Simulation summary

Cu₂TaNbS₆ (#26), +1.6% uniaxial strain along [010] / GGA-PBE / electron effective mass 1.05 mₑ
ordered In₂S₁.₅Te₁.₅ (#160) / LDA / enthalpy of formation -0.4 eV per atom
Na₆GeTe (#47) / PET-OMAD-S (machine-learned potential) / enthalpy of formation -0.2 eV per atom
W6Mo (Fmmm), +2% biaxial strain in the (010) plane / PET-OMat-S (machine-learned potential) / strain energy Es 18.80 meV atom⁻¹ / average of the two in-plane principal stresses (tension taken as positive) 9.008 GPa
Mo3AlC2 (P63/mmc), +2.4% biaxial strain in the (0001) plane / LDA / volume per atom 12 Å3/atom
ordered WS₀.₅Se₁.₅ (#164), P-3m1 order with 5% unlike pairs / SCAN (remark: doubtful: it includes the strain energy of another functional's geometry) / total energy with respect to the P3̄m1 configuration with 20% unlike-atom pairs 0.099 meV atom⁻¹
HfWTi2O8 (Cmm2) / HSEsol / maximum site-projected spin moment 1.037 Bohr magnetons
rutile TiO₂, +1% biaxial strain in the (001) plane / AM05 / volume per atom 11 Å3/atom [experimental value: unstrained TiO2 (P42/mnm): volume = 10.41 Å³/atom (diffraction)]
Ga₄AlP₂As₃ (#160), -1% biaxial strain in the (0001) plane / LDA / perpendicular strain ε⊥ along the (0001) normal 0.490 %
ordered Sn₀.₅Ge₀.₅ (#156), -2.4% uniaxial strain along [0001] / GFN1-xTB (tight binding) / strain energy Es 4.258 meV atom⁻¹ / uniaxial tensile stress (negative in compression) -1.778 GPa
Co₅Pd (#155), -1% uniaxial strain along [1-100] / SevenNet-0 (machine-learned potential) / strain energy Es 0.429 meV atom⁻¹ / uniaxial tensile stress (negative in compression) -1.193 GPa
cuprite (Cu₂O), -0.75% uniaxial strain along [001] / MACE-MPA-0+D3(BJ) (machine-learned potential) / strain energy Es 0.067 meV atom⁻¹ / uniaxial tensile stress (negative in compression) -0.229 GPa
fluorite ZrO₂, at 4 GPa / LDA (remark: without LO-TO splitting) / highest optical phonon frequency at Γ 601 cm-1 [experimental value: ZrO2 (monoclinic, P21/c) at ambient pressure: highest zone-centre phonon = 757 cm⁻¹ (highest Raman-active mode, Raman spectroscopy)]
SmZnSi (P4/nmm) / GGA-PBE / D(E) averaged from about 0.2 eV below to about 0.2 eV above EF 2.511 states/eV per atom / spin polarization near the Fermi level 96.21 % / maximum site-projected spin moment 5.486 Bohr magnetons
Au₂In₃Sb (#160) / PET-OMAD-S (machine-learned potential) / arithmetic mean of the Voigt and Reuss shear moduli 7.11 GPa / isotropic Young's modulus in the Voigt–Reuss–Hill (VRH) scheme 20.65 GPa / C11 81.90 GPa / C12 68.46 GPa / C13 64.49 GPa / C33 79.65 GPa
rock-salt TiN (Fm-3m) / GGA-PBEsol / C44 173.3 GPa / polycrystalline Poisson's ratio ν (Hill average) 0.223 / polycrystalline P-wave velocity 10.19 km s⁻¹ / aggregate shear-wave velocity VS 6.083 km s⁻¹ / Debye temperature from elastic constants 953.0 K [experimental value: C44 = 163 GPa (cubic), Poisson's ratio = 0.19 (polycrystal, 298 K), longitudinal speed of sound = 9.4 km/s (Brillouin scattering), transverse speed of sound = 5.72 km/s (Brillouin scattering), Debye temperature = 636 K (rock-salt (B1))]
ScGa₄Al₃N₈ (#6), -3% uniaxial strain along [100] / r²SCAN / longest Sc bond length in the first coordination shell 2.116 angstrom / strain averaged over the two transverse directions 0.812 %
GaAlSb2 (Pm) / GGA-PBEsol / hole effective mass (harmonic mean over directions) 0.081 mₑ
ordered GaSe₀.₂₅S₀.₇₅ (#156), -2.4% biaxial strain in the (0001) plane / PBE+D3(BJ) / a-axis length 3.546 angstrom / c lattice constant 15.72 angstrom / ρ_calc 4.402 g/cm^3 / average nearest-neighbor distance 2.351 angstrom / smallest first-neighbour distance of gallium 2.328 angstrom / longest Ga bond length in the first coordination shell 2.445 angstrom
MnCoPd2 (Pmmm), +2.4% biaxial strain in the (100) plane / GGA-PBE / magnetic moment per atom 1.6 μB/atom
zinc-blende Sn₀.₅Si₀.₅, -1.5% biaxial strain in the (111) plane / GGA-PBEsol (remark: without LO-TO splitting) / highest optical phonon frequency at Γ 353 cm-1
Co₂Pt₂PdNi (#12), +0.5% biaxial strain in the (001) plane / WC / calculated energy band gap 0.0 eV
zinc-blende CdS / r²SCAN / volume per atom 25 Å3/atom [experimental value: volume = 24.81 Å³/atom (diffraction)]
HfSiC2 (R3m) / PET-OMAD-S (machine-learned potential) / volume per atom 13 Å3/atom
Sb₂Te₃ (#62) / SevenNet-l3i5 (machine-learned potential) (remark: doubtful: it includes the strain energy of another functional's geometry) / enthalpy of formation -0.1 eV per atom [experimental value: Sb2Te3 (trigonal, R-3m): formation enthalpy = -57 kJ/mol, or -0.118 eV/atom]
GeSi14C (P3m1), -0.8% uniaxial strain along [11-20] / GGA-PBEsol / strain energy Es 0.505 meV atom⁻¹ / uniaxial tensile stress (negative in compression) -1.114 GPa
K₂Si₂O₅ (#88), +2% biaxial strain in the (110) plane / PBE0@PBE / calculated energy band gap 6.9 eV
Ba₂ZrTiO₆ (#99), +1.5% biaxial strain in the (001) plane / rigid-ion Morse (force field) (remark: doubtful) / strain energy Es 6.143 meV atom⁻¹ / average of the two in-plane principal stresses (tension taken as positive) 4.620 GPa
matlockite-type BaFI, +0.8% uniaxial strain along [100] / GGA-PBEsol / static dielectric constant 10 [experimental value: unstrained BaFI (P4/nmm): static permittivity = 8.8]
Li₄ScCo₃O₈ (#166) / r²SCAN / maximum site-projected spin moment 0.000 Bohr magnetons
HfGeO4 (Cmmm) / GW (G0W0 from LDA) / calculated direct gap Eg,dir 3.334 eV
PtNiGeSi (Pmn21) / MACE-MPA-0 (machine-learned potential) / volume per atom 15 Å3/atom